Compound & Symmetry & System & Functional & Atomic volume [Å³/atom] & measured \\
\hline
Cs2PbTe2 & Ibam & - & DFT-HSE06 & 51.9 & - \\
SnW3Se5Te3 & P3m1 & - & rVV10 & 25.1 & - \\
β-tungsten monoboride & Cmcm & uniaxial [010] strain of +1.6% & BEEF-vdW & 10.6 & unstrained WB (I41/amd): volume 10.27 Å³/atom (diffraction) \\
Pb3SnTi2O9 & P4/mmm & under an applied pressure of 1.5 GPa & DFT-r2SCAN & 12.6 & - \\
MnNi6Zn & P-6m2 & - & DFT-r2SCAN & 11.2 & - \\
Ag2CO3 & P21/m & -0.75% uniaxial strain along [100] & BEEF-vdW & 14.0 & unstrained Ag2CO3 (P21/m): volume 12.57 Å³/atom (diffraction) \\
Ti4AlCN2 & P-6m2 & - & MACE-MPA-0 (machine-learned potential) & 11.7 & - \\
Hf3IrAu2Al3 & P-62m & under an applied pressure of 8 GPa & DFT-r2SCAN & 16.9 & - \\
CdPb4S3Se2 & I4/mmm & - & DFT-PBEsol & 25.9 & - \\
SnZr2Se3Te3 & P3m1 & - & rev-vdW-DF2 & 27.9 & - \\
WTa2S4Se2 & P-6m2 & -4.5% biaxial strain in the (0001) plane & rev-vdW-DF2 & 18.6 & - \\
CdMg3Se4 & I-42m & - & MS-PBEl & 27.5 & - \\